## gallium arsenide (P4_2/mnm)
HSE results
calculated E_g: 1.32 eV
measured: GaAs (phase not stated): band gap 1.42 eV (crystalline material)

## BaTiV2O8 (C2/m), P substituting for O (site 1 of 3), 1 in 32
HSE results
calculated occupied-unoccupied gap: 1.564 eV
net spin magnetization integrated over the cell: 1 μ_B
maximum local spin moment: 0.713 μ_B

## Cs2CuAuI6 (I4/mmm), neutral I vacancy (6-fold site), 30-atom cell
AM05 results
calculated largest gap near E_F: 1.509 eV
calculated occupied-unoccupied gap: 0.062 eV

## CaFeCoC2 (I-4m2), (100) facet, 10.2 Å film
optPBE-vdW results
electron work function: 4.41 eV

## Zr3RhN (Cmcm)
PET-MAD-S 1.6 (machine-learned potential) results
volume per atom: 16.8 Å^3/atom

## fluorite-type purple plague, (311) facet, 12.7 Å film
PET-OMat-S (machine-learned potential) results
E_surf: 1.29 J m⁻²

## NbVO5 (C2/m), Ti atom occupying a Nb lattice site, 1 in 6
r²SCAN results
net spin magnetization integrated over the cell: 1 μ_B
maximum local spin moment: 0.715 μ_B

## UIr2Si2 (P4/nmm)
TASK results
remark: not the ground state
N(E) within ~0.2 eV of E_F: 1.031 states/eV per atom
spin polarization P close to the Fermi level: 65.15 %
maximum local spin moment: 2.249 μ_B
measured: ordered moment 0.1 μB (for U, neutron diffraction)